Calculated properties

According to G0W0 with spin-orbit coupling, Bi6O12W (space group No. 148) has a calculated VBM–CBM gap of 3.08 eV. According to r2SCAN meta-GGA, the (10-11) facet of CaO8P2Sr2 (space group No. 166) has a surface formation energy of 0.74 J m⁻². According to r²SCAN+rVV10, Ba3BiP (space group No. 14) has a bulk modulus of 25 GPa. According to r2SCAN meta-GGA, Ag6KSe4 (space group No. 139) has a cell volume per atom of 23.3 Å^3/atom. According to r2SCAN meta-GGA, O32OsZr15 (space group No. 1) has a bulk modulus of 210 GPa. According to r²SCAN+rVV10, La2PbTe (space group No. 123) has a magnetic moment per atom of 0.00 μ_B/atom. At the r²SCAN+rVV10 level, the (111) facet of LaPt2Si2 (space group No. 129) shows a surface formation energy of 1.60 J m⁻². At the r2SCAN meta-GGA level, Al2BaO8Ti2 (space group No. 147) shows an E_form of -3.32 eV/atom. According to r2SCAN meta-GGA, B2CoMn2 (space group No. 127) has an average surface energy of the equilibrium crystal shape of 2.782 J m⁻², a Wulff area ratio A_{hkl}/A_total for the dominant form of 39 %, an equilibrium morphology flatness of 1.01, a Wulff shape elongation of 1, a sphericity Ψ of the equilibrium particle shape of 0.95 and a formation energy of a 5 nm nanoparticle of -0.204 eV/atom. According to r²SCAN+rVV10, Y2AsO (space group Pmmn) has a Wulff shape elongation of 1.03, an equilibrium morphology flatness of 1.23, a Wulff area ratio A_{hkl}/A_total for the dominant form of 38 %, an average surface energy of the equilibrium crystal shape of 1.26 J m⁻², a formation energy of a 5 nm nanoparticle of -2.298 eV/atom and a sphericity Ψ of the equilibrium particle shape of 0.94. According to r2SCAN meta-GGA, Bi3O6Sc (space group No. 148) has an E_form of -1.87 eV/atom. According to r2SCAN meta-GGA, a neutral N vacancy (V_N) in N2Ti3Zn (space group No. 194) has a total magnetic moment difference (cell with one vacancy minus perfect cell) of 0.00 Bohr magnetons. According to an estimate of Ce³⁺'s light (PBEsol ΔSCF and a learned potential's force constants, scaled to measurement), Ga3O14SbSi2Sr3 (space group No. 150) has an est. Ce(III) 5d-to-4f transition energy in emission of 3.20 eV. According to r2SCAN meta-GGA, Hf3N2O3 (space group No. 63) has a cell volume per atom of 13.9 Å^3/atom. At the rev-vdW-DF2 level, Nb2S4Se2W (space group No. 8) shows an E_form of -0.95 eV/atom. According to r2SCAN meta-GGA, wurtzite ZnS (space group P63mc) has an elastic shear modulus of 35 GPa and a Young modulus of 92 GPa. When it is measured, the shear modulus is 33.3 GPa (single crystal) and the Young's modulus is 87.3 GPa (single crystal). At the RPBE level, the (101) facet of B5Ir2PtRu2 (space group No. 44) (remark: on the B side of (101), next to B and Ru) shows a RPBE energy of N2 fragments coadsorbed on neighboring sites of 1.28 eV. At the r2SCAN meta-GGA level, the (130) facet of CaPtZn (space group No. 63) shows a surface formation energy of 0.88 J m⁻². According to r²SCAN+U, Fe4LiMn2NaO24P6 (space group No. 1) has an elastic shear modulus of 51 GPa and a Young modulus of 131 GPa. At the r²SCAN+rVV10 level, FNa3S (space group No. 62) shows an elastic shear modulus of 21 GPa and a Young modulus of 53 GPa. According to r2SCAN meta-GGA, Ba2MnO6Ru (space group No. 166) has an elastic shear modulus of 58 GPa and a Young modulus of 150 GPa. At the r2SCAN meta-GGA level, AlCu2Pr (space group No. 63) shows an adsorption energy of H2O calculated with the r²SCAN functional of -0.78 eV, an adsorption energy of NH3 calculated with the r²SCAN functional of -0.87 eV and an adsorption energy of H2O relative to that of NH3 at the r²SCAN level of 0.091 eV. According to r2SCAN meta-GGA, MgSb31Sc32 (space group No. 229) has a magnetic moment per atom of 0.17 μ_B/atom. According to the study of doping limits (r²SCAN+rVV10, against HSE06's band edges), BaGa2Se4 (space group No. 66) has an n-type doping limit (E_CBM − E_F) of -0.06 eV and an E_F − E_V at the p-type doping limit of 0.16 eV.